First-principles data

Experiment gives NbAu2 (P6/mmm) a volume of 16.89 Å³/atom (diffraction). HSE gives NbAu2 [Cmmm] a V/N of 17.1 Å3/atom.
HSE06+D3 gives a sheet of InAlS3 [C2/m] (1 layer) an E_vac − E_VBM of 7.67 eV.